{"formula": "MoS2", "case": "two-dimensional structure, on the lattice of MoSe2", "xc": "DFT-PBE", "mean distance to the nearest neighbour [Å]": 2.447, "height between the outermost atoms [Å]": 3.045, "mean distance from the S site to its 3 nearest neighbours [Å]": 2.447}
{"formula": "CaCuOS", "sg": "Pmmm", "xc": "PW91", "remark": "doubtful", "density of states within about 0.2 eV of the Fermi level [states/eV per atom]": 0.229}
{"formula": "Cs2F6MoZn", "sg": "Fm-3m", "xc": "PW91", "magnetic moment [μB per atom]": 0.20}
{"formula": "Al4NP3", "sg": "Amm2", "xc": "DFT (LDA)", "bulk modulus [GPa]": 100}
{"formula": "C2Co3Mg2Ni3", "sg": "P-4m2", "xc": "DFT (r2SCAN)", "density of states within about 0.2 eV of the Fermi level [states/eV per atom]": 0.592, "energy relative to the Pmmm order [meV/atom]": 13.34}
{"formula": "S2W", "case": "two-dimensional structure, +1.5% biaxial strain in its plane", "xc": "LDA (VWN)", "theoretical band gap [eV]": 1.73}
{"formula": "GaInSe2", "case": "two-dimensional structure, on the lattice of InGaS2", "xc": "HSE03", "remark": "doubtful", "ionization energy [eV]": 5.70}
{"formula": "In2BN3", "sg": "P63mc", "xc": "TASK", "hole mass (harmonic mean over directions) [m_e]": 0.320}
{"formula": "CuO", "case": "two-dimensional structure, +1.2% uniaxial strain in its plane, at right angles to a shortest lattice vector", "xc": "DFT (LDA)", "remark": "doubtful", "energy relative to the unstrained cell [meV/atom]": 1.420}
{"formula": "CSn", "sg": "P63mc", "xc": "HSE06@PBE", "theoretical smallest direct gap [eV]": 1.771}
{"formula": "O4TiZr", "sg": "I-4m2", "case": "-1.5% uniaxial strain along [001]", "xc": "DFT-PBE", "mean transverse strain [%]": 0.477}
{"formula": "trigonal Te", "sg": "P3121", "experiment": "volume 34.00 Å³/atom (diffraction)", "xc": "PET-OMat-S (machine-learned potential)", "remark": "doubtful: it relaxed to a cell whose proportions differ from the given one's by over 8%", "volume [Å³ per atom]": 35.2}